DFT results

[PBE+D3(BJ)] wurtzite cadmium sulfide(10-10) (space group P63mc), 14.3 Å thick: calculated E_g = 1.4 eV [measured: bulk CdS (P63mc): band gap = 2.4 eV (bulk)]
[PBE] AlGaAsSb (space group Pmm2): cell volume per atom = 27 Å^3/atom
[PBE] Pd8Sn3PbGe4 (space group Cm): cell volume per atom = 19 Å^3/atom
[r2SCAN] Ca2SnGe (space group Amm2): electronic density of states near the Fermi level (within about 0.2 eV) = 0.421 states/eV per atom, average band velocity magnitude at E_F = 4.125 10⁵ m/s
[GLLB-SC] c-boron nitride(110), 9.0 Å thick: calculated minimum direct band gap = 5.132 eV [measured: BN (hexagonal (layered), P63/mmc): smallest direct gap = 6.42 eV (film, 300 K, photocurrent excitation spectroscopy)]
[PBE] beta-gallium oxide(110), 6.0 Å thick: calculated E_g = 2.3 eV [measured: bulk Ga2O3 (C2/m): band gap = 4.9 eV (bulk)]
[PBE] B4P3N (space group P-43m): effective mass of electrons = 0.47 m₀
[PBE] LuAuGe (space group P63mc), (11-20) surface, 4.3 Å film: electronic density of states near the Fermi level (within about 0.2 eV) = 0.359 states/eV per atom
[PBE+D3(BJ)] In2Ga4Se3S3 (space group Cm): effective mass of electrons = 0.14 m₀
[PBEsol] Y2ScInN4 (space group C2/m): E_f = -1.4 eV/atom
[LDA] MnFe2Si (space group Fm-3m), (110) surface, 7.7 Å film: electronic density of states near the Fermi level (within about 0.2 eV) = 0.963 states/eV per atom, spin polarization near E_F = 38.45 %, maximum spin magnetic moment on a single atom = 2.251 μB
[HSE06@PBE] ordered W0.5Mo0.5Te2 (space group Cm), atomically thin sheet, 2-layer stack: calculated E_g = 1.4 eV
[PBE] wurtzite mercury selenide(11-20), 8.7 Å thick: electron affinity χ = 4.6 eV
[r2SCAN] α-ferric oxide (space group R-3c): maximum spin magnetic moment on a single atom = 4.183 μB [measured: ordered moment = 4.9 μB (α, for Fe)]
[r2SCAN] WTi3C4 (space group R-3m), neutral C vacancy (next to 3 Ti and 3 W), 32-atom cell: electronic density of states near the Fermi level (within about 0.4 eV) = 0.254 states/eV per atom
[PBEsol] Mg2Na2SbAs(110) (space group Pmma), 6.7 Å thick: E_vac − E_VBM = 4.3 eV
[r2SCAN] Cu2ZrSc(110) (space group P4/mmm), 6.8 Å thick: electronic density of states near the Fermi level (within about 0.2 eV) = 1.022 states/eV per atom
[PBEsol] Cu2GeSe3 (space group Cc), (010) surface, 11.8 Å film: E_vac − E_VBM = 4.9 eV
[PW91] MoTa2(001) (space group Fmmm), 6.8 Å thick: electronic density of states near the Fermi level (within about 0.2 eV) = 1.177 states/eV per atom
[HSE06@PBE] Cd2SSe (space group P-4m2), under +3% of biaxial strain in the (001) plane: calculated largest spacing between adjacent energy levels near the Fermi level = 1.512 eV, calculated HOMO-LUMO gap = 1.512 eV
[r2SCAN] ordered Cd0.75Zn0.25Te (space group P-43m), Au_{Zn} defect, 1 out of 4: calculated largest spacing between adjacent energy levels near the Fermi level = 1.021 eV, calculated HOMO-LUMO gap = 0.000 eV
[HSE06@PBE] BaSiN2(001) (space group Cmce), 11.5 Å thick: E_vac − E_VBM = 4.0 eV
[PBEsol] zinc-blende hafnium carbide(110), 3.5 Å thick: E_vac − E_VBM = 3.8 eV
[MACE-MPA-0 (machine-learned potential)] zinc-blende gallium phosphide: VRH Poisson's ratio = 0.281, longitudinal wave velocity of the polycrystalline aggregate = 5.811 km/s, polycrystalline shear wave velocity = 3.209 km/s, Debye temperature Θ_D from the average sound velocity = 386.5 K [measured: Poisson's ratio = 0.31 (single crystal), longitudinal speed of sound = 6.33 km/s, transverse speed of sound = 3.75 km/s, Debye temperature = 446 K (sphalerite)]
[MACE-MPA-0 (machine-learned potential)] TiVO4 (space group Cmmm), (010) surface, 9.8 Å film: specific surface energy = 0.4 J/m2
[r2SCAN] 3R-calcium disilicide, Ni_{Si} defect, -1.2% biaxial strain in the (0001) plane, 1/32 doping: substitution energy = 1.2 eV
[PBEsol] SnSi2CGe2 (space group P3m1), Bi_{Ge} defect (next to 3 Si and 1 Sn), 1 out of 8: cell parameter a = 3.837 angstrom, cell parameter along the c axis = 9.439 angstrom, mean distance between the dopant and its 4 nearest neighbours = 2.669 angstrom, per-atom volume change ΔV/V_0 = 3.033 %
[r2SCAN] Nb2ZrCN2(010) (space group Immm), 6.7 Å thick: work function Φ = 2.8 eV
[HSEsol] CdZn2Mg3O6 (space group P31m): calculated minimum direct band gap = 2.882 eV
[LDA] TiMnI6 (space group R3), atomically thin sheet, 1-layer: calculated E_g = 0.3 eV
[LDA] germanium-III, H_{i}^0 defect, vs. pure elements, 24 atoms/cell (remark: doubtful: it includes the strain energy of another functional's geometry): energy of formation = 0.5 eV
[LDA] β-silicon nitride (space group P63/m), N_{i}^0 defect, supercell of 28 atoms: total magnetic moment per cell = 1 μB, maximum spin magnetic moment on a single atom = 0.458 μB